Computed values

compound, symmetry, system, experiment, method, remark, result
Ba3GeS4O, "R3m, no. 160", -, -, HSE06, -, volume 28.8 Å³ per atom
RbMgSbI6, "P312, no. 149", external pressure of 4 GPa, -, r2SCAN, -, change in volume -18.76 %
Cu3Sc3SiSe8, "P-4, no. 81", "(001) biaxial strain, ε_∥ = -3.6%, ε_⊥ = 0", -, HSE06, -, "theoretical smallest direct gap 2.604 eV; energy relative to the unstrained cell 20.01 meV/atom; mean in-plane stress, positive in tension -3.828 GPa"
K2PtSe2, "Immm, no. 71", -, -, r2SCAN, -, volume 27.1 Å³ per atom
TaAg3, P-6m2, -, -, LDA, -, density of states within about 0.2 eV of the Fermi level 0.489 states/eV per atom; mean Fermi velocity 6.259 10⁵ m/s
ScGa2AlN4, "Amm2, no. 38", -, -, PBEsol, -, hole mass (harmonic mean over directions) 1.666 m_e; shear modulus (Hill average) 73.74 GPa; Young's modulus (Hill average) 193.9 GPa; Poisson's ratio (Hill average) 0.315; longitudinal speed of sound in a polycrystal 7.637 km/s
beta-barium hexafluorozirconate, -, (001) in-plane biaxial strain of +1.5%, -, DD-r2SCANH, -, theoretical smallest direct gap 11.90 eV
Ba3MoO6, "C2/m, no. 12", "(010) biaxial strain, ε_∥ = +2%, ε_⊥ = 0", -, PBEsol, -, theoretical smallest direct gap 2.349 eV
ordered Hf0.75Zr0.25B, "Cm, no. 8", -, -, PBEsol, -, bulk modulus 195 GPa
LiZrPdGa, "I-4m2, no. 119", -, -, PBEsol, -, volume 15.3 Å³ per atom
MgCd4SeTe4, R3m, -, -, rev-vdW-DF2, -, energy of formation -0.58 eV per atom
ordered MgTe0.5Se0.5, "P4/nmm, no. 129", "m/n superlattice, m = 4, n = 4", -, MS-PBEl, -, energy of formation -1.04 eV per atom
Ruddlesden-Popper Ba2SnO4, I4/mmm, -1% uniaxial strain along [110], -, PBEsol, -, static permittivity 19.5
Nb3MoS8, R3m, -1.5% biaxial strain in the (0001) plane, -, r2SCAN+D3(BJ), -, volume 18.5 Å³ per atom
MgLa2TiO6, "C2/m, no. 12", +2.4% [001] uniaxial strain, "unstrained MgLa2TiO6 (P21/c): static permittivity = 27 (ceramic, microwave frequency, sol-gel)", r2SCAN, -, static permittivity 37.2
GdTeF, "P4/nmm, no. 129", -, -, B3LYP, -, net moment 2.33 μB per atom
HfZr3C2As2, P3m1, -, -, r2SCAN, -, resistivity at 300 K 40.6 μΩ cm
BSi2P, I-42d, +1.2% uniaxial strain along [100], -, PBEsol on HSE06 bands with spin–orbit coupling, doubtful, "electron mobility at 300 K (mean over directions) 925.7 cm²/(V s); electron mobility at 300 K (along the stress) 1340 cm²/(V s); electron mobility at 300 K (across the stress, on average) 718.4 cm²/(V s); hole mobility at 300 K (mean over directions) 918.0 cm²/(V s); hole mobility at 300 K (along the stress) 890.8 cm²/(V s); hole mobility at 300 K (across the stress, on average) 931.6 cm²/(V s)"
CdBe3S3Se, Pmm2, "+3% uniaxial strain along [100], other dimensions held", -, LDA, -, "energy relative to the unstrained cell 6.865 meV/atom; uniaxial stress, positive in tension 4.288 GPa"
NaZnAsO4 (sodium zinc arsenate), "I-4, no. 82", -, -, HSE12s, -, theoretical smallest direct gap 5.629 eV
GaN, P42/mnm, -, -, vdW-DF3-opt2, -, energy relative to the wurtzite structure 59.55 meV/atom
MgGeN2 (magnesium germanium nitride), "I-42d, no. 122", -, "MgGeN2 (Pna21): band gap = 4.28 eV (film, optical transmittance)", HSE06, -, theoretical band gap 3.99 eV
Fe5S4, "I4/m, no. 87", -, -, r2SCAN+rVV10, -, energy of formation -0.43 eV per atom
Ba2RuRhSn2, "P-4m2, no. 115", -, -, HSE06, without LO-TO splitting, top optical phonon 212 cm⁻¹